First-principles data

In the lab, FeBiO3 (perovskite) shows a saturation moment per atom of 0.01 μB (in a saturating field, 5 K, weak ferromagnetism of canted antiferromagnet, epitaxial film, SQUID magnetometry). When α-FeBiO3 is calculated with BEEF-vdW (remark: in its own antiferromagnetic order), the magnetic moment per atom is 0.00 μB/atom.

Experimentally, GaMnNi2 (Fm-3m) has a saturation moment per atom of 1.05 μB. When austenitic GaMnNi2 is calculated with optB86b-vdW, the magnetic moment per atom is 1.01 μB/atom.

When B2 HfRu (space group Pm-3m) is calculated with r2SCAN0, the magnetic moment per atom is 0.00 μB/atom.

Experiment gives FeSmO3 (Pnma) a saturation moment per atom of 0.0082 μB (orthoferrite, in a saturating field, weak ferromagnetic moment of canted antiferromagnet). We ran BEEF-vdW on orthorhombic perovskite FeSmO3 (remark: in its own antiferromagnetic order; 4f moments left out) and found that its magnetic moment per atom is 0.00 μB/atom.

We ran revPBE+D3 on T′-CuNd2O4 (remark: in its own antiferromagnetic order; 4f moments left out) and found that its magnetic moment per atom is 0.00 μB/atom.

As measured, SnFeRh2 (I4/mmm) has a saturation moment per atom of 0.76 μB (tetragonally distorted Heusler, from low-field study). We ran optB86b-vdW on tetragonal SnFeRh2 (space group I4/mmm) and found that its magnetic moment per atom is 0.96 μB/atom.

We ran r²SCAN on tetragonal MnGeAs2 (space group I-42d) (remark: in its own antiferromagnetic order) and found that its magnetic moment per atom is 0.00 μB/atom.

We ran r²SCAN on A15 Nb3Ge (space group Pm-3n) and found that its magnetic moment per atom is 0.13 μB/atom.

When orthorhombic Sr2V3O18Se5 (space group Pnma) is calculated with LDA (remark: in its own antiferromagnetic order), the magnetic moment per atom is 0.00 μB/atom.

We ran B3LYP on fluorite-type TbO2 (valence configuration includes 4f) (remark: in its own antiferromagnetic order) and found that its magnetic moment per atom is 0.00 μB/atom.

Experiment gives Sn2Fe3 (R-3m) a net moment of 1.26 μB/atom (roughly, at 5 K, by magnetometry, on a single crystal). When kagome Sn2Fe3 is calculated with revPBE+D3, the magnetic moment per atom is 1.23 μB/atom.

When TmNi2B2C (space group I4/mmm) is calculated with B3LYP (remark: 4f moments left out), the magnetic moment per atom is 0.00 μB/atom.